Compound & Space group & System & Theory & Remark & Calculated energy band gap [eV] & experimental value \\
\hline
La4Ti3O12 & R-3 & at 12 GPa & PBE0 & - & 5.34 & La4Ti3O12 (R-3) at ambient pressure: band gap = 3.95 eV (powder, diffuse reflectance onset) \\
Mn-Rh-Co compound MnRh$_5$Co$_2$ & I4/mmm & - & DFT-HSE06 & - & 0.00 & - \\
Cs2SeCl2Br4 & I4/mmm & - & optB86b-vdW & - & 2.05 & - \\
Bi$_3$Sb$_2$S$_2$ & C2/m & - & DFT-r2SCAN & - & 0.00 & - \\
C$_{10}$H$_{10}$Cl$_4$N$_2$Pt & C2/m & - & DFT (LDA) & - & 0.53 & - \\
La$_2$Sc$_4$Bi$_2$S (lanthanum scandium bismuth sulfide) & Cm & - & BEEF-vdW & - & 0.00 & - \\
Nb-Pt-Pd compound Nb$_4$Pt$_5$Pd & P4/mmm & - & DFT-HSE06 & - & 0.00 & - \\
Li$_3$SbO$_4$ & I4/mmm & - & DFT-r2SCAN & - & 2.59 & - \\
MgHfYAg & P4mm & on the lattice of MgHfZrAg & DFT-HSE06 & - & 0.00 & - \\
TaTiSi & P4/nmm & - & HISS & - & 0.00 & - \\
CsScTe$_2$ (cesium scandium telluride) & Ama2 & - & r2SCANh & - & 2.44 & - \\
W$_3$GaC$_2$ (tungsten gallium carbide) & P6$_3$/mmc & - & MS2 & - & 0.00 & - \\
RuNi4Al5 & P4/mmm & +1.5% uniaxial strain along [001], other dimensions held & OFR2 & - & 0.00 & - \\
chalcopyrite AgGaS2 & I-42d & - & DFT-PBEsol & - & 0.83 & band gap = 2.73 eV \\
HgSbP & R3m & with the lattice vectors of HgAsP & HISS+SOC & doubtful: it relaxed to a cell whose proportions differ from the given one's by over 8% & 0.64 & - \\
TiSn$_3$S$_6$Se$_2$ & C2 & - & DFT-HSE06 & - & 0.79 & - \\
SnGe$_2$SiSe$_8$ & P-4 & - & HSE12 & - & 3.03 & - \\
Cd$_3$HgS$_4$ (cadmium mercury sulfide) & R3m & (11-20) in-plane biaxial strain of +2% & DFT-HSE06 & - & 1.33 & - \\
L21 TiRu$_2$Si & - & +1% uniaxial strain parallel to [110] & AM05+SOC & - & 0.00 & unstrained TiRu2Si (Fm-3m): band gap = 0.24 eV (polycrystal) \\
Fe$_2$InSi (iron indium silicide) & P4/mmm & ferromagnetic (110) sheets with alternating magnetization & TM & - & 0.00 & - \\
AgH$_2$OCl & Pmma & (001) in-plane biaxial strain of +2% & MGGAC & - & 2.33 & - \\
chlorothiazide form I (C$_7$H$_6$ClN$_3$O$_4$S$_2$) & - & +1.5% biaxial strain in (001), no Poisson relaxation & rVV10 & - & 3.33 & - \\
Li$_2$V$_2$SeTe$_3$ & P3m1 & under 4 GPa pressure & DFT-PBEsol & - & 0.29 & - \\
PbZnO$_2$ (lead zinc oxide) & P4mm & - & DFT-HSE06 & - & 1.74 & - \\
MgHg$_4$S$_5$ (magnesium mercury sulfide) & P3m1 & ordered, space group P3m1, 10% unlike pairs & DFT-HSE06 & - & 0.73 & - \\
LiSbO$_2$ & P4/nmm & - & rev-vdW-DF2 & - & 0.89 & - \\
Mn-Pt-Pd compound MnPt$_4$Pd$_3$ & I4/mmm & - & DFT-PBEsol & - & 0.00 & - \\
Ga$_5$Al$_3$Te$_3$Se$_5$ & P3m1 & under 2 GPa pressure & evGW0@r2SCAN & - & 1.25 & - \\
ZnBi$_2$O$_4$ (zinc bismuth oxide) & C2/m & - & DFT-HSE06 & - & 2.90 & - \\
Na$_2$SeS & P6$_3$mc & (10-10) in-plane biaxial strain of -0.8% & DSH & - & 2.54 & - \\
Rb$_2$Sc$_2$Bi$_2$S (rubidium scandium bismuth sulfide) & I4/mmm & with the lattice vectors of Cs$_2$Sc$_2$Bi$_2$S & DFT (LDA) & - & 0.00 & - \\
MnFe$_5$CoGe (manganese iron cobalt germanide) & P2/m & (100) in-plane biaxial strain of +1% & DFT-HSE06 & - & 0.00 & - \\